According to Stillinger-Weber (force field), ZnCdS$_2$ (#115) has a Voigt–Reuss–Hill shear modulus of 33.38 GPa, a polycrystalline Young's modulus (Hill) of 86.98 GPa, a CdS–ZnS mixing energy (F$\bar{4}$3m endmembers as reference) of 18.29 meV atom⁻¹, a Poisson's ratio from the Hill-averaged bulk and shear moduli of 0.303, a polycrystalline longitudinal sound velocity of 5.104 km s⁻¹ and a speed of sound (shear waves, polycrystal) of 2.714 km s⁻¹.
At the PBE level, Si$_3$C(11$\bar{2}$0) surface (#160) (6.6 Å slab) shows a workfunction of 4.67 eV.
According to PBE, TiNiSi$_2$ (#123) (remark: doubtful: it includes the strain energy of another functional's geometry) has a formation energy of -0.48 eV per atom.
According to PBE+D3(BJ), In$_2$SeS (#156) has an a of 3.947 Å, a c lattice constant of 16.29 Å, a mass density of 5.147 g cm⁻³, an avg. NN distance r$_{NN}$ of 2.592 Å and an average layer spacing d$_{avg}$ of 8.144 Å.
At the revPBE level, RuIr (Pmmn) (remark: doubtful: it includes the strain energy of another functional's geometry) shows a formation energy of -0.03 eV per atom.
At the PBE level, CdZnO$_2$(11$\bar{2}$0) surface (#160) (5.1 Å slab) shows an E$_{surf}$ of 0.67 J m⁻².
At the rVV10 level, Ge4STeSe2 (No. 6) shows an average electron effective mass of 0.24 m₀.
At the PBE level, the (010) surface of In2Ga3P5 (Cm) (4.0 Å film) shows an avg. NN distance r$_{NN}$ of 2.356 Å, a slab thickness between the outermost nuclei of 2.815 Å and a minimum nearest-neighbour distance of 2.308 Å.
According to PBEsol, InF$_3$ (#167) has a mean clamped-ion dielectric constant of 2.355, a directionally averaged long-wavelength refractive index of 1.535 and an extraordinary minus ordinary refractive index of 0.015. As measured, it has a refractive index of 1.453 (at 589 nm, only one index listed).
According to LDA, NbP (#109) has an a of 3.304 Å, a c lattice constant of 11.22 Å, a mass density of 6.717 g cm⁻³, an avg. NN distance r$_{NN}$ of 2.506 Å and a minimum nearest-neighbour distance of 2.506 Å. In the lab, NbP (I41md) shows a = 3.335, c = 11.379 Å (non-centrosymmetric tetragonal, 300 K, powder XRD) and a density of 6.504 g/cm³ (X-ray).
According to PBEsol, a (10$\bar{1}$0) slab of CsY (thickness ≈ 8 Å, Na substituted for the outermost Cs) has a DOS near E$_F$ (about ±0.2 eV) of 1.547 states/eV per atom.
At the PBEsol level, YNbO$_4$(100) surface (#4) (10.4 Å slab) shows an ionization potential of 6.90 eV.
According to PBEsol, TaOs$_2$Al(110) surface (#225) (4.4 Å slab) has an E$_{surf}$ of 2.92 J m⁻².
According to HSE06, TiO$_2$(B) (#12) has a calculated bandgap energy of 4.22 eV. In experiments on it, the band gap is 3.0 eV (TiO2 (B), n-type).
At the PBEsol level, Na2Se2S (Cmc21) shows a reciprocal of the direction-averaged inverse hole effective mass of 0.362 m₀ and a Na$_2$S$_3$–Na$_2$Se$_3$ mixing energy (Cmc21 endmembers as reference) of 31.75 meV atom⁻¹.
At the r2SCAN level, the (11-20) surface of wurtzite InP (P63mc) (8.4 Å film) shows an ionization potential of 5.61 eV. Measurements on InP (F-43m) find an ionisation energy of 5.75 eV.
According to PBE, the (010) surface of FeNiB2 (Pmn21) (5.1 Å film) (remark: doubtful: it includes the strain energy of another functional's geometry) has an E$_{surf}$ of 2.40 J m⁻².
According to LDA, MgPbF$_4$ (#123) has a calculated bandgap energy of 3.49 eV.
At the PBEsol level, LaCu$_2$(10$\bar{1}$1) surface (#191) (10.5 Å slab) shows a workfunction of 2.65 eV.
At the r2SCAN level, Au$_2$AgSn(001) surface (#63) (7.4 Å slab) (remark: doubtful: it includes the strain energy of another functional's geometry) shows an E$_{surf}$ of 0.56 J m⁻².
According to PBEsol, BaMgC$_2$O$_6$ (#166) has an average volume per atom of 12.1 Å^3/atom. Experimentally, BaMgC2O6 (R-3m) has a volume of 12.21 Å³/atom (diffraction).
At the PBE level, Sc$_2$AlIn$_3$N$_6$ (#12) (remark: doubtful) shows an average electron effective mass of 0.23 m₀.
According to r2SCAN+rVV10, CdHg$_3$Zn$_4$Se$_8$ (#160) has an average electron effective mass of 0.04 m₀.
According to LDA, AgAlSb4O12 (P2/m) (remark: doubtful) has a DOS near E$_F$ (about ±0.4 eV) of 0.078 states/eV per atom.